According to DFT (PBEsol), a (100) slab of ThCu2Ge2 (about 8 Å thick, orientation given in the ordered crystal's axes, with gold in place of the outermost copper) (remark: doubtful) has a DOS within ~0.2 eV of EF of 0.519 states/eV per atom.
At the DFT (PBE) level, a 2D sheet of BiSbSeTe2 shows a unit-cell parameter a of 4.283 angstrom, a b lattice parameter of 7.436 angstrom and a vertical height h between the lowest and highest atoms of 7.203 angstrom.
According to DFT (PBEsol), an indium dopant on a titanium site in BaSrTi2O6 (Amm2, No. 38) (substituted fraction x = 1/6) (remark: doubtful) has a net spin magnetic moment per cell of 0.299 μ_B and a maximum local spin moment of 0.028 μ_B.
According to r2SCAN meta-GGA, Sn4As3 (R-3m, No. 166) has a unit-cell parameter a of 4.110 angstrom and a c-axis length of 36.42 angstrom. As measured, Sn4As3 (R-3m) has a = 4.09, c = 36.06 Å (laitakarite type).
At the DFT (PBE) level, α-SnS (110) (Pnma, No. 62) (film thickness 3.8 Å) shows a surface energy per unit area of 0.20 J m⁻².
At the DFT-LDA level, hexagonal close-packed Mn (0001) (film thickness 4.0 Å) (remark: doubtful) shows a DOS within ~0.2 eV of EF of 1.288 states/eV per atom.
At the DFT (PBE) level, NiAl2In (P2/m, No. 10) shows a mean bond length at the Al site for 3-fold coordination of 2.710 angstrom and a mean bond length at the In site for 3-fold coordination of 2.604 angstrom.
At the DFT (PBEsol) level, CuPt-ordered InAlP2 (11-20) (R3m, No. 160) (film thickness 6.1 Å) shows an E_vac − E_CBM of 4.87 eV.
According to r2SCAN meta-GGA, ZnHfO3 (R3c, No. 161) has an E_f of -2.96 eV per atom.
At the DFT-LDA level, Heusler TiFe2Sn (Fm-3m, No. 225) shows a DOS within ~0.4 eV of EF of 0.454 states/eV per atom.
At the RPBE+SOC level, a sheet of GeSe2 (P-3m1) (4 layers) shows a workfunction of 5.42 eV.
At the DFT (PBEsol) level, monoclinic β-MoO3 (remark: doubtful) shows a mean nearest-neighbour (NN) spacing of 1.758 angstrom.
At the PBE+D3(BJ) level, a 2D sheet of InSbSe3 (R3m, No. 160) (1 monolayer) (remark: doubtful) shows an ionisation energy of 5.77 eV.
According to SevenNet-l3i5 (machine-learned potential), LaLuAl2O6 (R3, No. 146) has a Hill shear modulus of 95.85 GPa, a Young's modulus (Voigt–Reuss–Hill average) of 240.6 GPa, a highest phonon frequency at q = 0 for the cell used in the calculation of 712.9 cm-1, an energy relative to the composition-weighted average of LuAlO3 and LaAlO3 in their R3c forms of 25.59 meV atom⁻¹, a Poisson's ratio νH in the Hill approximation of 0.255 and a longitudinal wave speed cL in a polycrystal of 6.390 km/s.
According to DFT (PBEsol), Ni4AuCuSn2 (R-3m) has a DOS within ~0.4 eV of EF of 0.551 states/eV per atom.
At the PBE+D3 level, Ge3Si2C (100) (Imm2, No. 44) (film thickness 5.4 Å) shows a surface energy per unit area of 0.98 J m⁻².
According to DFT (PBEsol), a (001)-oriented surface of TiO2(B) (C2/m, No. 12) (film thickness 6.3 Å) (remark: doubtful: it includes the strain energy of another functional's geometry) has a surface energy per unit area of 0.58 J m⁻². Experiment gives TiO2 (rutile, P42/mnm) a mean surface energy of 2.2 J/m² (anhydrous surface).
At the DFT (PBEsol) level, Ag substituting for Ba in Ba2BiTaO6 (R-3) (1 in 6) shows a unit-cell parameter a of 5.988 angstrom, a c-axis length of 14.54 angstrom, a mean dopant-site bond length (CN = 9) of 2.868 angstrom and a relative change in mean atomic volume of -3.203 %.
According to DFT (PBE), B1 InP (001) (film thickness 13.6 Å) has a calculated bandgap energy of 0.00 eV. Experiment gives InP (phase not stated) a band gap of 1.35 eV (direct, unstrained).
At the DFT (PBEsol) level, CrMo3C2N2 (11-20) (P-6m2, No. 187) (film thickness 5.6 Å) (remark: doubtful) shows a mean nearest-neighbour (NN) spacing of 2.002 angstrom, a film thickness t from the outermost nuclear positions of 4.153 angstrom and a closest atom–atom distance of 1.871 angstrom.
According to SCAN, the (11-20) surface of MgZn2Te3 (P3m1) (8.7 Å film) (remark: doubtful: it includes the strain energy of another functional's geometry) has a surface energy per unit area of 0.33 J m⁻².
According to DFT-LDA, LaAlGe (110) (I4_1md, No. 109) (film thickness 6.2 Å) has a workfunction of 3.63 eV.
According to DFT (PBE), bcc K (remark: doubtful) has a unit-cell parameter a of 5.278 angstrom. When it is measured, a = 5.32 Å (bcc, 293 K).
At the DFT-LDA level, chalcopyrite AgAlSe2 (110) (I-42d, No. 122) (film thickness 10.4 Å) shows a calculated minimum direct band gap of 1.635 eV. When bulk AgAlSe2 (chalcopyrite, I-42d) is measured, the band gap is 2.55 eV.
According to PET-OMat-S+D3(BJ) (machine-learned potential), Sb2Se2Te (R-3m, No. 166) has a V/N of 28.2 Å^3/atom. Measurements on Sb2Se2Te (R3m) find a volume of 28.79 Å³/atom (diffraction).
At the DFT (PBE) level, CuInSSe (11-20) (P3m1, No. 156) (film thickness 6.0 Å) shows an ionisation energy of 5.03 eV.
According to PET-MAD-S 1.6 (machine-learned potential), a bismuth dopant on a tin site (10-fold site) in PtAuSn4 (R-3m, No. 166) (substituted fraction x = 1/16) has a substitutional energy of 0.37 eV.
According to DFT (PBEsol), hexagonal close-packed Zn has a V/N of 14.2 Å^3/atom. Experiment gives it a volume of 15.21 Å³/atom (diffraction).
At the DFT (PBEsol) level, InGaAsSb (11-20) (P3m1, No. 156) (film thickness 4.3 Å) shows an ionisation energy of 5.22 eV.
At the DFT (PBE) level, LuSi2TaO8 (I-4, No. 82) shows a unit-cell parameter a of 4.743 angstrom and a c-axis length of 10.60 angstrom.
According to DFT (PBE), rock salt NaBr (001) (film thickness 11.8 Å) (remark: doubtful: it includes the strain energy of another functional's geometry) has a surface energy per unit area of 0.11 J m⁻². Experimentally, it has a surface energy of 0.178 J/m² ((001) face, extrapolated to 0 K, cleavage or contact angle).
At the DFT (PBEsol) level, TaN (P-3m1, No. 164) shows a unit-cell parameter a of 2.892 angstrom and a c-axis length of 5.866 angstrom.